Calculated properties

PET-MAD-S 1.6 (machine-learned potential) gives GaInAuTi (Pmmm, #47) a highest Gamma-point phonon wavenumber of the calculated cell of 226.9 cm^-1 and a ΔH_mix relative to TiAuIn2 (P4/mmm) and TiAuGa2 (P4/mmm) of 26.05 meV per atom.
DFT-HSE06 predicts that PdRhV6 (Pm-3, #200) has a volume of 13.3 Å^3/atom.
DFT-HSE06 gives YScAl2N4 (R3m) (-1.6% biaxial strain in the (10-10) plane) a calculated bandgap energy of 1.23 eV.
DFT (LDA) predicts that KCsTeBr4I2 (I-4m2, #119) has a volume of 35.3 Å^3/atom.
GW (G0W0@HSE06) gives Cd2Si2AsSb3 (C2, #5) a calculated bandgap energy of 0.97 eV.
HISS gives Pt2Ta5 (I4/mmm, #139) a volume of 17.2 Å^3/atom.
DFT-r2SCAN predicts that CuIr4Ta3 (Pmmm, #47) has a ΔEf of -0.50 eV/atom.
Tersoff (force field) gives GeSi3 (P-4m2) (+0.75% biaxial strain in the (001) plane) a volume of 20.8 Å^3/atom.
DFT-PBEsol predicts that Ag3SO4F (P-43m, #215) (-1% uniaxial strain along [110]) has a volume of 13.6 Å^3/atom.
DFT-PBEsol gives AlSc2Y3N6 (C2/m, #12) a volume of 12.4 Å^3/atom.
DFT-PBEsol predicts that ZnMg4S3Se2 (Cm, #8) has a highest Gamma-point phonon wavenumber of the calculated cell of 355.6 cm^-1 and a ΔH_mix relative to Zn5S3Se2 (Cm) and Mg5S3Se2 (Cm) of 11.33 meV per atom.
DFT-r2SCAN predicts that AlVNb2N2 (Imm2, #44) has a ΔEf of -0.74 eV/atom.
r²SCAN+SOC predicts that Zn3Ca2Sr (P4/mmm, #123) has a volume of 26.0 Å^3/atom.
DFT-PBEsol gives MgSb4O8 (P-1) (on the lattice of MgBi4O8) a lowest optical phonon frequency at Γ (imaginary shown as negative) of -145.5 cm^-1.
DFT-HSE06 gives AuCaGe (P-6m2, #187) a calculated bandgap energy of 0.00 eV.
PET-OMat-S (machine-learned potential) predicts that SnCdCu2Te4 (I-42m, #121) has a ΔEf of -0.23 eV/atom.
DFT-PBEsol gives ZnAgAl (P-6m2, #187) (on the lattice of MgAgZn) a density of states N(E) averaged over approximately EF ± 0.2 eV of 0.334 states/eV per atom and an average Fermi velocity of 9.299 10⁵ m/s.
As measured, PtTe (P63/mmc) has a volume of 19.93 Å³/atom (diffraction). DFT-PBEsol gives PtTe (Cmcm, #63) a volume of 21.4 Å^3/atom.
PET-MAD-S 1.6 (machine-learned potential) predicts that Zn2Zr3Y2 (R3m, #160) has an elastic tensor component C44 of 20.89 GPa, a ν_VRH of 0.302, a polycrystalline P-wave velocity of 4.259 km/s, a S-wave velocity of the polycrystalline material of 2.268 km/s and a Debye temperature ΘD from the average sound velocity of 265.7 K.
DFT-PBEsol gives V3Ru (Cmcm) a resistivity ρ at 300 K of 9.7 μΩ-cm.
DFT-HSE06 predicts that Al3Ag2Sr (P6/mmm, #191) has a calculated bandgap energy of 0.00 eV.
vdW-DF-C09 gives ordered Ga0.5Al0.5N (Pmmn, #59) (-3% biaxial strain in the (100) plane) a calculated bandgap energy of 1.94 eV.
In experiments on unstrained V2O5 (Pmmn), the smallest direct gap is 2.3 eV (powder, diffuse reflectance). DFT-HSE06 predicts that B-V2O5 (C2/c) (+3% biaxial strain in the (010) plane) has a calculated direct band gap of 2.814 eV.
PET-OMat-S (machine-learned potential) predicts that Zn2Rh2CaB (P4/mmm, #123) has a bulk modulus B of 109 GPa.
DFT-r2SCAN gives FeSbS (Pmn21) a density of states N(E) averaged over approximately EF ± 0.2 eV of 0.170 states/eV per atom, a spin polarization near EF of 3.05 % and a largest atomic spin magnetic moment of 1.021 μB.
DFT-HSE06 predicts that InLiCs2F6 (P-3m1, #164) (+0.75% shear strain between [11-20] and [0001]) has a calculated direct band gap of 7.726 eV, an energy difference ΔE with respect to the unstrained lattice of 0.011 meV per atom and a shear stress τ of 0.024 GPa.
DFT-HSE06 gives Y2ScAg3 (P4/mmm) a calculated bandgap energy of 0.00 eV.
DFT-PBEsol predicts that TiPdCu2 (Pmmn) has a density of states N(E) averaged over approximately EF ± 0.2 eV of 0.623 states/eV per atom, a Hill shear modulus of 57.12 GPa, a polycrystalline Young's modulus (Hill) of 154.4 GPa, a ν_VRH of 0.351, a polycrystalline P-wave velocity of 5.301 km/s and a S-wave velocity of the polycrystalline material of 2.538 km/s.
DFT-PBEsol gives AgAl3As2Te2 (P-4m2) a volume of 26.3 Å^3/atom.
vdW-DF-cx gives Al2RuW (Ama2, #40) (on the lattice of WRuIr2) a calculated bandgap energy of 0.00 eV.
DFT-r2SCAN predicts that CoC2N2SeS (Cm, #8) has a directional harmonic mean hole mass ⟨1/mh*⟩⁻¹ of 0.776 m_0 and a largest atomic spin magnetic moment of 2.456 μB.
DFT-HSE06 gives IrCo2V3 (C2/m, #12) a volume of 12.0 Å^3/atom.